Simulation summary

Calculations on orthorhombic Al3 Pt1 Ru2 (space group #65) (under 4.5 GPa) with HSE06 (remark: without LO-TO splitting) yield a highest Γ-point phonon frequency of 367 cm-1.
With HISS, we obtain for orthorhombic Mo3 Pt1 Ti4 (space group #47) a DOS near E$_F$ (about ±0.2 eV) of 0.843 states/eV per atom.
With TASK, we obtain for HgInGaTe4 (space group I-4) (remark: doubtful) a CBM effective mass of 0.14 m_0.
Calculations on tetragonal Al2 Ba1 Ir1 Rh1 (space group #119) with SG4 (remark: without LO-TO splitting) yield a highest Γ-point phonon frequency of 355 cm-1.
Calculations on trigonal Al3 Ga1 Sb4 (space group #156) with LDA yield a volume of 28.2 A^3/atom.
Calculations on Mg2Al2Te4Se (space group P-3m1) (+1% uniaxial strain along [1-100], other dimensions held) with rVV10 (remark: without LO-TO splitting) yield a highest Γ-point phonon frequency of 386 cm-1.
With BLYP, we obtain for cubic Ge1 O5 Sr3 (space group #215) a static dielectric constant ε$_0$ of 13.1.
With HSE06, we obtain for orthorhombic Ge1 Pb2 Sn1 (space group #25) (under 1.5 GPa) a volume of 33.9 A^3/atom.
With GGA-PBEsol, we obtain for triclinic Hg1 O8 W2 Zn3 (space group #1) a volume of 13.8 A^3/atom.
Calculations on cubic Cd1 In1 Ni1 Pd1 (space group #216) (fixed MgPdNiIn cell) with LAK yield a magnetization M of 0.00 Bohr magnetons per atom.
Calculations on tetragonal Ga1 O2 Se1 Y1 (space group #99) with HISS yield a calculated E$_{gap}$ of 2.73 eV.
Calculations on VF2Cl2 (space group P2/c) (at 1.5 GPa) with MS1 yield a highest spin magnetic moment among all atomic sites of 0.990 Bohr magnetons.
With DD-RSH-CAM, we obtain for α-stannous sulfide (space group #62) ((100) biaxial strain, ε$_∥$ = +3%, ε$_⊥$ = 0) (remark: doubtful: the result may owe much to the strain of another method's geometry) a calculated E$_{gap}$ of 1.81 eV. Measurements on unstrained SnS (Pnma) find a band gap of 1.06 eV (single crystal, 300 K, indirect, XPS and IPES).
Calculations on tetragonal Mn2 Rh1 Ti3 (space group #123) with MACE-MPA-0 (machine-learned potential) yield a volume of 13.7 A^3/atom.
Calculations on cubic Cu1 Ni1 Te1 (space group #216) (under 10 GPa) with GGA-PBEsol (remark: without LO-TO splitting) yield a highest Γ-point phonon frequency of 260 cm-1.
With HSEsol, we obtain for trigonal Ca1 F6 In1 V1 (space group #149) a magnetization M of 0.22 Bohr magnetons per atom.
Calculations on monoclinic Hg2 Rb2 Sn1 Te4 (space group #12) with LDA yield a calculated E$_{gap}$ of 0.21 eV.
With r²SCAN, we obtain for cubic Ag1 Sr1 (space group #221) a volume of 29.6 A^3/atom. As measured, Ag1 Sr1 (Pnma) has a volume of 31.64 Å³/atom (diffraction).
With GGA-PBEsol, we obtain for D03 triiron silicide a lowest q = 0 optical phonon frequency ν$_{opt}$ (minus sign if imaginary) of 264.3 cm-1.
Calculations on ZnO (space group F-43m) (+4.5% uniaxial strain along [001], other dimensions held) with mBJ yield a calculated E$_g$ (direct) of 2.448 eV. In experiments on unstrained ZnO (zinc blende, F-43m), the band gap is 3.27 eV.
Calculations on MoSi2-type Ti$_2$Pd (ε_[100] = -2.25%, uniaxial) with PBEsol+DMFT yield a largest lasting magnetic moment of any d shell in the paramagnetic regime of 0.108 Bohr magnetons, a max. instantaneous d moment of 1.663 Bohr magnetons and a mass enhancement factor of 1.174.
With HSE06, we obtain for trigonal Ga1 In1 N3 Sc1 (space group #156) (ε_[0001] = -0.75%, uniaxial) a calculated E$_{gap}$ of 2.83 eV.
With DD-r²SCANH+SOC, we obtain for trigonal Al1 F6 Hg1 Rb1 (space group #149) a calculated E$_{gap}$ of 8.82 eV.
Calculations on MgZn3Se2Te2 (space group C2) with LDA+U yield a hole effective mass m$_h$* harmonically averaged over directions of 0.303 m_0.